EAM (force field) run on Mo1 Ni1 Ti4 [P4/mmm] finished: second-order elastic constant C44 = 85.86 GPa, Poisson's ratio (Hill) = 0.336, polycrystalline longitudinal elastic wave velocity vl = 5.751 km/s, polycrystalline shear wave velocity = 2.856 km/s, Debye characteristic temperature from elastic data = 378.0 K
r²SCAN run on Ga4 Ni3 Sr3 [R3m] finished: formation energy from the elements = -0.47 eV atom⁻¹
r²SCAN run on Ge1 Se10 Sn4 [P-3m1], vanadium replacing Sn (site 2 of 2), sublattice concentration 1/12 (remark: doubtful: it includes the strain energy of another functional's geometry) finished: substitutional energy = -0.62 eV
MACE-MPA-0 (machine-learned potential) run on Mo1 N1 Ta1 [P4/nmm], Mn(Mo), sublattice concentration 1/8 finished: substitutional energy = 0.37 eV
r²SCAN run on Ge2 Lu1 O8 Ta1 [I-4], V(Ge)^× (site 1 of 2), 24-atom supercell, referenced to the pure elements finished: formation energy E_f = 10.09 eV
HSE03 run on Ca5 Cd1 Cu2 [Fmmm], Li(Cd), sublattice concentration 1/4 finished: density of states within about 0.4 eV of the Fermi energy = 0.608 states/eV per atom
PBEsol run on AlB2-type YB2 [P6/mmm], Ga substituting for B, 1 in 16 finished: substitutional energy = 1.11 eV
r2SCAN0 run on CsCuBr3 [C2221], neutral Cu vacancy, 40-atom cell finished: computed largest spacing between adjacent energy levels near the Fermi level = 0.984 eV, maximum site-projected spin moment = 0.657 μB [expt.: undoped CsCuBr3 (orthorhombic, face-sharing octahedral dimers, C2221): band gap 1.8 eV (powder, 300 K, diffuse reflectance UV-Vis)]